First-principles data

| Crystal | Space group | Case | Method | Remark | Highest-frequency Γ mode without LO–TO splitting [1/cm] | lab value |
|---|---|---|---|---|---|---|
| Zr2InAl | P4/mmm | +1% biaxial strain in the (100) plane, other dimensions held | PBEsol | without LO-TO splitting | 297 | - |
| ScPd2 | Fddd | - | PET-OMat-S (machine-learned potential) | without LO-TO splitting | 226 | - |
| RuAl5 | P-3m1 | - | PET-OMat-S (machine-learned potential) | without LO-TO splitting | 348 | - |
| Ti6ZnSi | P-6m2 | - | PBEsol | without LO-TO splitting | 305 | - |
| scheelite LuNbO4 | I41/a | - | r2SCAN | without LO-TO splitting | 799 | - |
| ScRh2Ag | P4/mmm | - | PBEsol | without LO-TO splitting | 236 | - |
| TaVW2 | Imm2 | - | MACE-MPA-0 (machine-learned potential) | without LO-TO splitting | 245 | - |
| chalcopyrite CuBSe2 | - | -1.5% biaxial strain in the (100) plane | r2SCAN | without LO-TO splitting | 592 | - |
| Ca3Sb2S4Te2 | R-3m | +1.5% biaxial strain in the (0001) plane | MACE-MPA-0+D3(BJ) (machine-learned potential) | without LO-TO splitting | 292 | - |
| tetraarsenic triselenide (As4Se3) | R-3m | at 1.5 GPa | rVV10 | without LO-TO splitting | 256 | - |
| K2Mg2Si2O7 | P-31m | - | PBEsol | without LO-TO splitting | 915 | - |
| PbTi2O5 | C2 | on the lattice of BaTi2O5 | PBEsol | without LO-TO splitting | 790 | - |
| CsSnGaF6 | P1 | -1.2% uniaxial strain along [001] | HSE06 | doubtful: this method may have relaxed the cell to another structure than the given one; without LO-TO splitting | 568 | - |
| CdAs2 | I4122 | -1.6% uniaxial strain along [110] | r2SCAN | without LO-TO splitting | 257 | - |
| Pd4Ni | I4/mmm | +2% uniaxial strain along [110], other dimensions held | PBEsol | without LO-TO splitting | 236 | - |
| B2NP | P-4m2 | - | PET-OMAD-S (machine-learned potential) | without LO-TO splitting | 947 | - |
| scandium sesquiselenide (Sc2Se3) | Immm | +1% uniaxial strain along [010] | PET-OMat-S (machine-learned potential) | without LO-TO splitting | 268 | - |
| LiMoOsAl | F-43m | - | HSE12s | without LO-TO splitting | 489 | - |
| Sn2TiS3Se3 | P3m1 | at 0.5 GPa | rVV10 | without LO-TO splitting | 319 | - |
| Rb2LaAgI6 | P-3m1 | on the lattice of Cs2LaAgI6 | r2SCAN | without LO-TO splitting | 146 | - |
| Cu4Hg2SiGeS8 | Pm | -1% uniaxial strain along [100] | CHGNet 0.3.0 (machine-learned potential) | without LO-TO splitting | 364 | - |
| zircon-type scandium orthovanadate | - | at 6 GPa | HISS | without LO-TO splitting | 1026 | ScVO4 (I41/amd) at ambient pressure: highest zone-centre phonon 914.2 cm⁻¹ (powder, Raman) |
| In4AlAs4Sb | R3m | +0.75% shear strain between [1-100] and [11-20] | PET-MAD-S 1.6+D3(BJ) (machine-learned potential) | without LO-TO splitting | 360 | - |
| TiW2O8 | P-3m1 | - | r2SCAN+D3(BJ) | without LO-TO splitting | 1064 | - |